berlinite AlPO4 in P3221 (at 20 GPa) was studied in MACE-MPA-0+D3(BJ) (machine-learned potential), where its atomic volume equals 9.5 Å^3/atom. In the lab, AlPO4 (P3121) at ambient pressure shows a volume of 12.86 Å³/atom (diffraction). BiSbTe3 in R3m, rhombohedral was studied in DFT (LDA), where its atomic volume equals 31.9 Å^3/atom. Ti (titanium) in Im-3m, cubic was studied in DFT (LDA), where its atomic volume equals 15.9 Å^3/atom. As measured, Ti (Im-3m) has a volume of 17.68 Å³/atom (298 K, diffraction). Within DFT-PBE, KLaNb2O6 in P4/mmm is found to have an atomic volume of 13.3 Å^3/atom. Within DFT-PBEsol, orthorhombic SnAg3 ((001) biaxial strain, ε = +0.8%) is found to have an atomic volume of 18.3 Å^3/atom. Experimentally, unstrained SnAg3 (Pmmn) has a volume of 18.49 Å³/atom (diffraction). ordered PdSe0.5Te0.5 in P-6m2, hexagonal was studied in PET-MAD-S 1.6 (machine-learned potential), where its atomic volume equals 20.3 Å^3/atom. Within rev-vdW-DF2, InBN2 in P-6m2 is found to have an atomic volume of 12.0 Å^3/atom. Mo3TaS5Te3 in Pm, monoclinic was studied in r²SCAN+D3(BJ), where its atomic volume equals 20.9 Å^3/atom. Within DFT-PBEsol, Zr2HfBa3O9 in Cmmm, orthorhombic ((001) biaxial strain, ε = +1.5%) is found to have an atomic volume of 14.9 Å^3/atom. TlCsF2 in P4/mmm, tetragonal was studied in DFT-PBE, where its atomic volume equals 26.2 Å^3/atom. FeCuLi4O4 in P2/m, monoclinic was studied in DFT-PBE, where its atomic volume equals 9.6 Å^3/atom. Within DFT-PBE, ordered Zr0.5Ti0.5O2 in Cmmm, orthorhombic ((100) biaxial strain, ε = -2.4%) is found to have an atomic volume of 11.4 Å^3/atom. Cr3Fe3Ge2 in Amm2 was studied in SevenNet-l3i5 (machine-learned potential), where its atomic volume equals 12.0 Å^3/atom. Within DFT-PBEsol, CuPt-ordered Ga0.5Al0.5As (-3% strain applied along the [0001] axis) is found to have an atomic volume of 22.6 Å^3/atom. Pb2Cd3S4Se in Imm2 (+0.75% biaxial strain in the (001) plane) was studied in PET-MAD-S 1.6+D3(BJ) (machine-learned potential), where its atomic volume equals 29.4 Å^3/atom. Nb3Mo3CN5 in P4mm, tetragonal was studied in DFT (r2SCAN), where its atomic volume equals 10.6 Å^3/atom. Within DFT-PBEsol, TiMoTe4 in P4/mmm, tetragonal ((001) biaxial strain, ε = +1.5%) is found to have an atomic volume of 25.2 Å^3/atom. Within rigid-ion Morse (force field), cubic strontium zirconate in Pm-3m, cubic ((111) biaxial strain, ε = +1%) is found to have an atomic volume of 14.5 Å^3/atom. Experimentally, unstrained SrZrO3 (Pnma) has a volume of 13.79 Å³/atom (diffraction). Within DFT (r2SCAN), LaScO3 (lanthanum scandate) in C2/m, monoclinic ((100) biaxial strain, ε = -0.5%) is found to have an atomic volume of 16.2 Å^3/atom. In the lab, unstrained LaScO3 (Pnma) shows a volume of 13.31 Å³/atom (diffraction). ordered GaSe0.75S0.25 in P3m1, trigonal was studied in r²SCAN+D3(BJ), where its atomic volume equals 23.7 Å^3/atom. CaZrO3 (calcium zirconate) in P3m1, trigonal ((0001) biaxial strain, ε = -1%) was studied in SevenNet-l3i5+D3(BJ) (machine-learned potential), where its atomic volume equals 12.6 Å^3/atom. Measurements on unstrained CaZrO3 (Pm-3m) find a volume of 12.99 Å³/atom (diffraction). BiNiO3 (bismuth nickelate) in R3c, rhombohedral (ISPIN = 1) was studied in RPBE, where its atomic volume equals 12.1 Å^3/atom. Within DFT-PBEsol, AlZr2C MAX phase is found to have an atomic volume of 17.0 Å^3/atom. face-centered cubic tantalum was studied in PET-OMAD-S (machine-learned potential), where its atomic volume equals 18.2 Å^3/atom. Experiment gives Ta (P-421m) a volume of 18.44 Å³/atom (295 K, diffraction).